HSE06@PBE run on HfSi3O8 in P2, -1.5% biaxial strain parallel to (001) finished: calculated band gap = 6.7 eV
DFT (LDA) run on WZrGe2Si2 in Amm2 finished: calculated band gap = 0.0 eV
DFT (LDA) run on Zr2NbN3 in P-3m1, +2% biaxial strain parallel to (0001) finished: calculated band gap = 0.0 eV
DFT-PBE run on hcp Y, at 1.5 gigapascals finished: calculated band gap = 0.0 eV; vs measured: Y (α, P63/mmc) at ambient pressure: band gap 0 eV (a metal, no gap)
DFT-r2SCAN run on VNb3N4 in R-3m, at 8 gigapascals finished: calculated band gap = 0.0 eV
GW (G₀W₀@PBE) run on MgZnSn2O6 in R3 finished: calculated band gap = 3.9 eV
mBJ run on Si2GeN4 in P2_1/m, +2.4% biaxial strain parallel to (100) finished: calculated band gap = 4.5 eV
HSE06@PBE run on hexagonal ZnSe, +1.5% biaxial strain parallel to (0001) finished: calculated band gap = 2.3 eV; vs measured: unstrained ZnSe (wurtzite, P63mc): band gap 2.8 eV (300 K, direct)
HSE06@PBE run on MgSiP2 in Pna2_1 finished: calculated band gap = 2.5 eV; vs measured: MgSiP2 (chalcopyrite, I-42d): band gap 2.03 eV
DFT-HSE06 run on Al4Se3S in P3m1, +1% axial strain in the [11-20] direction finished: calculated band gap = 1.7 eV
DFT-PBE run on MgSiN2 in P-6m2 (remark: doubtful: the gap is so narrow that the bands may be crossed or inverted) finished: calculated band gap = 0.1 eV; vs measured: MgSiN2 (wurtzite-type superstructure, orthorhombic, Pna21): band gap 5.6 eV (powder, X-ray absorption and emission spectroscopy)
r²SCAN+rVV10 run on ScInAlN3 in Cm finished: calculated band gap = 2.1 eV
DFT-r2SCAN run on ReSSe in P6_3mc, at 1 gigapascals finished: calculated band gap = 0.0 eV; vs measured: ReSSe (alloy, P-1) at ambient pressure: optical gap 1.39 eV (exciton peak in optical absorption)
PBEsol+D3(BJ) run on AlBNP in P-6m2, +1% axial strain in the [11-20] direction finished: calculated band gap = 0.1 eV
DFT-HSE06 run on InGaN2 in P3m1 finished: calculated band gap = 1.4 eV; vs measured: In0.5Ga0.5N (alloy, wurtzite, P63mc): band gap 1.75 eV (film, 295 K, optical absorption)
BLYP run on GaAlN2 in P3m1 finished: calculated band gap = 2.7 eV
PBE0@PBE run on AlBN2 in P3m1, +1.2% axial strain in the [0001] direction finished: calculated band gap = 6.0 eV
DFT (LDA) run on Ge3Si3N8 in Pm finished: calculated band gap = 3.2 eV
DFT-HSE06 run on WMo2Si6 in C222 finished: calculated band gap = 0.4 eV
PBE+D3(BJ) run on Cs2Pb2Cl3Br3 in P-4m2, at 2 GPa finished: calculated band gap = 1.4 eV; vs measured: CsPbBr1.5Cl1.5 (alloy, Pnma) at ambient pressure: band gap 2.6 eV (diffuse reflectance)
r²SCAN+D4 run on zinc-blende CdS finished: calculated band gap = 1.6 eV; vs measured: band gap 2.4 eV (sphalerite)
HSE06@PBE run on K4ZnP2 in R-3m, +0.5% biaxial strain parallel to (0001) finished: calculated band gap = 1.5 eV
HSE06@PBE run on MoSTe, two-dimensional (2D) nanosheet, both in-plane lattice constants changed by +1.5% finished: calculated band gap = 1.5 eV
DFT-PBE run on bct Sn in I4/mmm, started as Immm finished: calculated band gap = 0.0 eV; vs measured: Sn (α): band gap 0.0 eV (300 K, direct)
PBE+D3 run on Cd2SnZnO4 in P4mm finished: calculated band gap = 0.0 eV
HSE06@PBE run on In4Te2SeS in P3m1, +1.5% biaxial strain in the (0001) plane, other dimensions held finished: calculated band gap = 0.4 eV
DFT-r2SCAN run on Hg2TeS in P4/mmm, cell parameters taken from Pb2TeS finished: calculated band gap = 0.0 eV
DFT-HSE06 run on Pb3P2O8 in C2 finished: calculated band gap = 5.0 eV
DFT-PBEsol run on LuBiAl2O6 in R3, -2.4% biaxial strain in the (0001) plane finished: calculated band gap = 2.9 eV
r²SCAN0 run on MnSeO4 in Cmcm, magnetic moments reversed on every other (001) plane finished: calculated band gap = 3.8 eV
LAK run on GdPd in Cmcm, -1.5% uniaxial strain along [010] finished: calculated band gap = 0.0 eV
DFT-HSE06 run on MgH2O2, two-dimensional (2D) nanosheet finished: calculated band gap = 4.7 eV